DFT results

formula & space group & case & measured & method & remark & result \\
\hline
RbAg3I6 & Cmmm & - & - & OFR2 & doubtful: it includes the strain energy of another functional's geometry & E_form -0.60 eV per atom \\
AuCu3-type Sn3Y & Pm-3m, #221 & - & - & r2SCAN meta-GGA & - & calculated energy band gap 0.00 eV \\
F6MnTc & Fm-3m, #225 & moments aligned ferromagnetically & - & DFT (PBEsol) & - & net magnetic moment μ 0.25 Bohr magnetons per atom \\
Sb (antimony) & C2/m, #12 & - & Sb (R-3m): Young's modulus = 80 GPa (293 K); Sb (trigonal, R-3m): shear modulus = 20 GPa & rVV10 & - & isotropic shear modulus μ (Hill approximation) 18.65 GPa; E_VRH 47.33 GPa \\
AuK2LiTe2 & C2/m, #12 & - & - & HSE06+BSE & - & binding energy of the lowest zero-momentum exciton 0.659 eV \\
C6H14O5 & C2, #5 & at a pressure of 4.5 GPa & C6H14O5 (C2) at ambient pressure: volume = 7.92 Å³/atom (296 K, diffraction) & PET-OMat-S+D3(BJ) (machine-learned potential) & - & average volume per atom 6.5 Å³ per atom \\
Ag3F7Fe & Cmmm, #65 & [100], [001] shear strain component = +5.4% & - & SCAN+rVV10 & - & net magnetic moment μ 0.36 Bohr magnetons per atom \\
NbO4V & Cmm2, #35 & uud state & - & LDA+U & - & density of electronic states g(E) within roughly 0.4 eV on either side of the Fermi level 0.448 states/eV per atom; spin polarization around the Fermi energy 20.81 %; maximum local spin moment 1.672 Bohr magnetons; E − E(FM start) 103.9 meV per V atom \\
Ag2HgGeO4 & C2 & - & - & r2SCAN meta-GGA & - & energy per atom referenced to the Fmm2 atomic arrangement -12.11 meV per atom \\
B20 chromium monogermanide & - & - & - & HSE06 hybrid DFT & doubtful: the cells may be in different spin or electronic states, so their differences needn't come from the stated change & net magnetic moment μ 1.74 Bohr magnetons per atom \\
CoPtNi2Ge2 & P4mm & on the lattice of PdPtNi2Ge2 & - & r2SCAN meta-GGA & - & density of electronic states g(E) within roughly 0.2 eV on either side of the Fermi level 0.282 states/eV per atom; spin polarization around the Fermi energy -24.21 %; maximum local spin moment 1.464 Bohr magnetons \\
Dy2Si2O7 (dysprosium disilicate) & C2/m, #12 & - & - & MS1 & - & net magnetic moment μ 0.91 Bohr magnetons per atom \\